4-fold coordinated vacancy with a neighboring Mg atom in Y₂O₃ at a relative chemical potential Δμ(O) of −4 eV by r²SCAN (Freysoldt) => vertical trap depth of the first electron 2.63 eV, Eb 1.30 eV
CuI in P-3m1 by HSE06+D3 => calculated bandgap 3.0 eV [experiment: CuI (F-43m): band gap 2.95 eV]
Cs₂SiS₃ in No. 12, P replacing S (P_S) by r²SCAN+rVV10, against HSE06's band edges => defect donor level below the conduction band edge 2.93 eV, dopant's acceptor transition level relative to the VBM 1.77 eV, depth ΔE of the deepest defect level from the closer of Ec and Ev 1.77 eV
LiPt₂Al in No. 225 by r²SCAN+rVV10 => net magnetic moment μ 0.0 μ_B/atom
(dimethylamino)trimethylgermane at 330 °C by PBE-D3 => energy of the transition state on the oxide 0.00 eV, energy change for the reaction on oxide -0.55 eV, log₁₀ of the selectivity S for oxide 6.22, log10 of the dose required to coat the hole (Pa·s) 3.22
fluorite neptunium dioxide by HSE06 => net magnetic moment μ 1.0 μ_B/atom
BaHfN2 in P4/nmm by HSE06 => calculated bandgap 2.2 eV [experiment: band gap 2.17 eV (polycrystal, optical absorption edge)]
AcCo₂Ge₂ in No. 139, (0 0 1) surface plane by RPBE => C adsorption energy (RPBE) 3.06 eV